{"compound": "Y2GaPb2As", "space_group": "Amm2", "method": "PBE", "electronic density of states near the Fermi level (within about 0.2 eV) [states/eV per atom]": 0.421}
{"compound": "Hf2Pb3C3Sn2", "space_group": "R3m", "system": "at 6 GPa", "method": "PET-OMAD-S (machine-learned potential)", "V/N [Å3/atom]": 20}
{"compound": "TiSiO4", "space_group": "P2", "system": "+1.5% uniaxial strain along [010]", "method": "r²SCAN", "lattice constant a [Å]": 5.751, "b [Å]": 5.336, "cell length c [Å]": 9.136, "density [g cm⁻³]": 2.487, "average nearest-neighbor distance ⟨dNN⟩ [Å]": 1.672, "shortest Ti–neighbor distance in the first coordination shell [Å]": 1.802}
{"compound": "InGaS2", "system": "free-standing 2D crystal, +1.5% in-plane biaxial strain", "method": "PW91", "remark": "doubtful", "electron affinity χ [eV]": 4.6}
{"compound": "Sc3AlN4", "space_group": "R-3m", "method": "WC", "computed smallest direct gap [eV]": 1.432}
{"compound": "YLuSi2O7", "space_group": "C2", "method": "PBE", "effective mass of electrons [m_e]": 0.49}
{"compound": "TiSiC2", "space_group": "P63mc", "method": "GLLB-SC", "effective mass of electrons [m_e]": 0.47}
{"compound": "PbHgSTe", "space_group": "P4/mmm", "method": "RPBE", "electronic density of states near the Fermi level (within about 0.2 eV) [states/eV per atom]": 0.379}
{"compound": "diamond cubic Si", "space_group": "Fd-3m", "method": "GFN1-xTB (tight binding)", "V/N [Å3/atom]": 22, "expt.": "volume = 20.02 Å³/atom (300 K, diffraction)"}
{"compound": "HfWNbC3", "space_group": "P3m1", "method": "PET-OMat-S (machine-learned potential)", "V/N [Å3/atom]": 11}
{"compound": "SnGeSi6", "space_group": "Cm", "system": "+0.8% biaxial strain in the (010) plane", "method": "PBE0@PBE", "computed E_gap [eV]": 1.5}
{"compound": "K5NaSe3", "space_group": "P-62m", "method": "vdW-DF-cx", "ΔEf [eV per atom]": -1.1}
{"compound": "MoSSe", "space_group": "P-6m2", "method": "rVV10", "computed E_gap [eV]": 0.5, "expt.": "MoSSe (P3m1): band gap = 1.96 eV (film, 1 layer, 13 K, scanning tunnelling spectroscopy)"}
{"compound": "rock-salt PbSe", "space_group": "Fm-3m", "system": "-1.6% uniaxial strain along [110]", "method": "GFN1-xTB (tight binding)", "V/N [Å3/atom]": 26, "expt.": "unstrained PbSe (Fm-3m): volume = 28.67 Å³/atom (298 K, diffraction)"}
{"compound": "Hg4S2SeTe", "space_group": "P3m1", "system": "P3m1 chemical order, 30% hetero-pairs", "method": "MACE-MPA-0 (machine-learned potential)", "configurational energy relative to the ordered P3m1 structure containing 40% unlike pairs [meV atom⁻¹]": 1.625}
{"compound": "Fe2CoPd", "space_group": "P4/mmm", "system": "biaxially strained by -1.5% in the (001) plane", "method": "PBE", "magnetic moment [μB/atom]": 1.9}